DFT results

- Ag2S3Si (space group Cc, monoclinic): DD-RSH-CAM with spin-orbit coupling calculated bandgap 3.03 eV
- Sr2Pt4As3 (space group I-4m2): DFT (r2SCAN) net magnetization 0.00 μB/atom
- 2H-SZn: hybrid DFT (HSE06) formation energy -0.97 eV per atom; vs experimental value: SZn (phase not stated): formation enthalpy = -206 kJ/mol (298 K)
- cadmium gallium oxide (CdGa10O16) (space group R3m, rhombohedral), (10-11)-oriented surface: DFT (r2SCAN) (remark: may be polar) surface energy γ 1.22 J/m^2
- NaTi8O13 (space group R-3), (11-23) surface: DFT (r2SCAN) surface energy γ 0.87 J/m^2
- calcium praseodymium beryllium oxide (CaPr2BeO5) (space group Pna21, orthorhombic): DD-RSH-CAM (remark: 4f levels left out) calculated excess of the smallest direct bandgap over the fundamental bandgap at the DD-RSH-CAM level 0.00 eV
- Cu2GeMgSe3Te (space group Cm, monoclinic): DFT (r2SCAN) r2SCAN phonon thermal conductivity in the a direction at 300 K from Boltzmann transport theory 4.40 W/(m·K), lattice thermal conductivity along the b axis at 300 K (BTE, r2SCAN) 4.75 W/(m·K), c-axis κ_lat at 300 K from first-principles Boltzmann transport (r²SCAN) 4.14 W/(m·K), phonon mean-free-path at a normalised accumulated thermal conductivity of 0.5 at 300 K (Peierls–Boltzmann equation, r²SCAN) 110.8 nm, mean κ_lat at 300 K with no phonon–isotope scattering (r2SCAN phonon BTE) 4.44 W/(m·K), proportion of the scattering of heat-conducting phonons due to four-phonon processes at 300 K with the r²SCAN meta-GGA 14.4 %
- bismuth cobalt oxide (BiCo2O6) (space group P-31m, trigonal): hybrid DFT (HSE06) (remark: the magnetic order is undecided) net magnetization 0.00 μB/atom
- intermetallic La3IrSn (space group Pnma, orthorhombic): r²SCAN, for the best-conducting or the mean polarisation (remark: above a zero of ε1 at 0.90 eV that is too damped to count) first plasmon energy E_p (best-conducting or mean polarisation) 11.63 eV
- Bi2O5Te (space group Aem2, orthorhombic): r²SCAN+D4 average volume per atom 16.4 Å³/atom; vs experimental value: volume = 16.48 Å³/atom (diffraction)
- Bi2NiMnO6 (space group C2/c): r²SCAN+U lowest optical phonon frequency at Γ 62 cm^-1
- scandium aluminum nitride (Sc3AlN2) (space group P63/mmc, hexagonal), (10-10)-oriented surface: DFT (r2SCAN) surface energy γ 1.38 J/m^2
- intermetallic WMo (space group Cmmm, orthorhombic): DFT (r2SCAN) electrical resistivity due to phonon scattering at 300 K in the direction of highest conductivity, calculated with r²SCAN 5.29 μΩ cm
- (100)-oriented intermetallic Mn3Fe surface (space group Immm, orthorhombic): DFT (r2SCAN) surface energy γ 1.81 J/m^2
- magnesium zinc telluride (MgZn2Te3) (space group Cc, monoclinic): r²SCAN+rVV10, quasi-harmonic to first order r2SCAN average linear TEC in the range 300–1000 K 7.4 ppm/K, r2SCAN thermal pressure coefficient at 300 K 0.97 MPa/K, thermodynamic Gruneisen parameter γ_th at T = 300 K from the r2SCAN meta-GGA 0.73, r²SCAN orientation-averaged coefficient of linear thermal expansion at 300 K 7.0 ppm/K
- molybdenum carbide (Mo2C) (space group P-31m, trigonal): DFT (r2SCAN) average volume per atom 12.4 Å³/atom
- gallium aluminum selenide (GaAlSe3) (space group Cc, monoclinic): Boltzmann equation in r²SCAN off-diagonal share of the lattice thermal conductivity at 300 K from r2SCAN Boltzmann transport 1.07 %, anisotropy factor κ_lat(max)/κ_lat(min) at T = 300 K from the BTE with the r2SCAN meta-GGA 1.40, 300 K lattice thermal conductivity (LTC) in the lowest-κ direction from r2SCAN Boltzmann transport calculations 5.15 W/(m·K), r2SCAN BTE mode-averaged phonon linewidth normalized by frequency at 300 K 0.91 %, κ_l,avg at T = 300 K (r²SCAN) 6.1 W/(m·K)
- Cd2Si2AsP3 (space group C2): r²SCAN+rVV10 net magnetization 0.00 μB/atom
- BaIn2Sb4 (space group Pnma), (001) surface: DFT (r2SCAN) surface energy γ 0.32 J/m^2
- CeMnO6Te (space group P-31c, trigonal): r²SCAN+U calculated bandgap 0.29 eV
- jeppeite (K2O13Ti6) (space group C2/m, monoclinic): DD-r²SCANH bandgap difference (lowest direct − fundamental, DD-r2SCANH) 0.07 eV
- (001)-oriented intermetallic ScHf2Sn surface (space group Cmcm, orthorhombic): DFT (r2SCAN) work function φ 3.92 eV
- ScInS3 (space group Fddd): hybrid DFT (HSE06) calculated bandgap 2.15 eV
- magnesium cadmium zinc sulfide (Mg2CdZn2S5) (space group I-4m2, tetragonal): DD-r²SCANH with spin-orbit coupling calculated bandgap 4.12 eV